Calculated properties

Crystal; Symmetry; Case; Method; Remark; Result; lab value
B4N3Sb; Imm2; -; MACE-MPA-0 (machine-learned potential); doubtful: it includes the strain energy of another functional's geometry; energy of formation -0.1 eV per atom; -
Cs2NaLuCl6 (cesium sodium lutetium chloride); Fm-3m; cell parameters taken from Cs2NaLaCl6; PBE0@PBE; -; computed smallest direct gap 7.060 eV; -
O3-NiNaO2; R-3m; at 5 GPa; DFT (PBEsol); -; net moment 0.2 μB per atom; -
2H delafossite GaCuO2; -; +1.6% (0001) biaxial strain; DFT (PBE); -; computed band gap 0.7 eV; unstrained GaCuO2 (delafossite): optical gap = 3.6 eV (direct absorption edge)
TiWO5 (titanium tungsten oxide); Pmc21; -2% (001) biaxial strain; PET-OMAD-S (machine-learned potential); -; volume 16 Å³ per atom; -
8H-ZnS; -; -1% (0001) biaxial strain; Stillinger-Weber (force field); -; "energy relative to the unstrained cell 1.405 meV/atom; mean in-plane stress, positive in tension -1.221 GPa"; -
hcp Cu; P63/mmc; -; vdW-DF-cx; -; volume 11 Å³ per atom; Cu (Fm-3m): volume = 11.81 Å³/atom (diffraction)
GeSi5N8; I-4; -; DFT (PBEsol); doubtful; hole mass (harmonic mean over directions) 1.379 m_e; -
Ba2CaHf3O9; P4/mmm; -; MACE-MPA-0 (machine-learned potential); without LO-TO splitting; top optical phonon 829 cm⁻¹; -
Cr4AlSnC2 (chromium aluminum tin carbide); P-6m2; under biaxial strain of +2.4% in the (0001) plane, other dimensions fixed; DFT (PBEsol); -; net moment 0.3 μB per atom; -
InGa3N4 (indium gallium nitride); P3m1; ε_[0001] = -3%, uniaxial; DFT (PBEsol); -; mean electron mass 0.12 electron masses; -
CsRbMg2I6 (cesium rubidium magnesium iodide); P-6m2; -; DFT (LDA); -; volume 38 Å³ per atom; -
WMo3N4 (tungsten molybdenum nitride); P-6m2; shear strain of +1.12% between the [11-20] and [1-100] directions; PET-OMAD-S (machine-learned potential); -; "energy relative to the unstrained cell 0.578 meV/atom; shear stress 1.761 GPa"; -
Ga6AsN5; P31m; -1.2% (0001) biaxial strain; GFN1-xTB (tight binding); -; volume 14 Å³ per atom; -
BVO4; Cmmm; -; rev-vdW-DF2; without LO-TO splitting; top optical phonon 902 cm⁻¹; -
cubic double perovskite MoNiSr2O6; -; -; DFT (PBEsol); -; volume 12 Å³ per atom; MoNiSr2O6 (I4/m): volume = 12.16 Å³/atom (diffraction)